Calculated properties

HSE12s predicts that tetragonal Co₂RuV (P4/mmm) has a mean density of states in a window of roughly ±0.2 eV centred on E_F of 0.543 states/eV per atom, an average v_F of 4.755 10⁵ m/s, a VRH shear modulus G of 155.6 GPa, an isotropic Young's modulus in the Voigt–Reuss–Hill (VRH) scheme of 394.8 GPa, an elastic constant C11 of 422.7 GPa and an elastic constant C12 of 258.7 GPa. PET-OMat-S (machine-learned potential) gives InGaMgO4 (Imma) an incompressibility of 140 GPa. DFT-r2SCAN gives rocksalt BaO (+2.4% isotropic strain within the (001) plane) (remark: without LO-TO splitting) a top zone-centre optical mode of 150 cm^-1. Measurements on unstrained BaO (Fm-3m) find a highest zone-centre phonon of 146 cm⁻¹ (infrared TO mode). DFT-HSE06 predicts that monoclinic ordered Sn₀.₂₅Si₀.₇₅ (Cm) has a mean atomic volume of 23.3 A^3/atom. DFT-r2SCAN predicts that tetragonal CsF₂ (I4/mmm) has a mean density of states in a window of roughly ±0.2 eV centred on E_F of 0.595 states/eV per atom and an average v_F of 3.922 10⁵ m/s. HISS gives orthorhombic BiGaO₄ (Cmmm) a mean atomic volume of 11.3 A^3/atom. DFT-r2SCAN predicts that monoclinic Cu₂GeS₃ (Cc) (-1.5% isotropic strain within the (001) plane) has a lowest zone-centre optic mode frequency (negative when imaginary) of 68.64 cm^-1. DFT-PBEsol gives tetragonal WCd₂MgN₄ (I-42m) (remark: without LO-TO splitting) a top zone-centre optical mode of 874 cm^-1. DFT-r2SCAN predicts that rhombohedral MoNbTa₂C₃ (R3m) has a length of lattice vector a of 3.100 angstrom, a cell parameter along the c axis of 30.46 angstrom, a mass per unit volume of 11.53 g/cc and a mean nearest-neighbour (NN) spacing of 2.184 angstrom. DFT-PBEsol gives monoclinic CdN₆ (C2) (-2.4% uniaxial strain parallel to [100]) a total (electronic + ionic) dielectric constant of 8.4. DFT-PBEsol predicts that tetragonal SnGeSeTe (P4mm) (at a pressure of 3 GPa) has a mean atomic volume of 25.5 A^3/atom. DFT-PBEsol predicts that cubic CuRh₂Hf (Fm-3m) has a bulk resistivity at room temperature of 41.5 μΩ-cm. r²SCAN+SOC predicts that orthorhombic SnIn₂Cu₄Au (Pmm2) (remark: doubtful: it includes the strain energy of another functional's geometry) has a mixing enthalpy with respect to Pmm2 AuCu₄Sn₃ and Pmm2 AuCu₄In₃ of -9.269 meV per atom. r²SCAN+D3(BJ) predicts that monoclinic Al₃GaN₃As (Pm) has a mean density of states in a window of roughly ±0.4 eV centred on E_F of 0.042 states/eV per atom. r²SCAN+D3(BJ)-ATM predicts that Gd2S3-type Sc₂O₃ has a mean atomic volume of 10.2 A^3/atom. As measured, Sc2O3 (Ia-3) has a volume of 11.89 Å³/atom (296 K, diffraction). DFT-HSE06 predicts that orthorhombic Cd₄BeSSe₄ (Imm2) has a computed min. direct gap of 1.789 eV. WC gives tetragonal AlMn (P4/mmm) a computed band-gap energy of 0.00 eV. DFT-PBEsol predicts that monoclinic AuLaSe₂ (C2/m) (-3% biaxial strain parallel to (001), zero out-of-plane strain) has a total energy per atom referenced to zero strain of 17.00 meV per atom and a direction-averaged in-plane stress σ_ip (positive for tension) of -3.361 GPa. SevenNet-0 (machine-learned potential) gives BaZnGa2Al (I-4m2) (remark: without LO-TO splitting) a top zone-centre optical mode of 180 cm^-1. DFT-HSE06 predicts that orthorhombic NiCo₃V₂ (Cmmm) (at a pressure of 10 GPa) has a computed band-gap energy of 0.00 eV. DFT-r2SCAN predicts that tetragonal Al₂Ag₂La (I4/mmm) has a mean atomic volume of 21.5 A^3/atom. DFT-HSE06 predicts that orthorhombic Zn₄SSe₂Te (Pmm2) (+3.6% [100]/[010] shear strain) has a lowest zone-centre optic mode frequency (negative when imaginary) of 52.97 cm^-1. DFT-PBEsol predicts that tetragonal GaBaLiSb₂ (I-4m2) has a mean atomic volume of 27.0 A^3/atom. DD-r²SCANH predicts that trigonal ZnS (P3m1) (remark: doubtful: the k-mesh, or the interpolation on it, may be too coarse) has a computed min. direct gap of 3.839 eV. As measured, ZnS (sphalerite, F-43m) has a band gap of 3.6 eV (at Γ).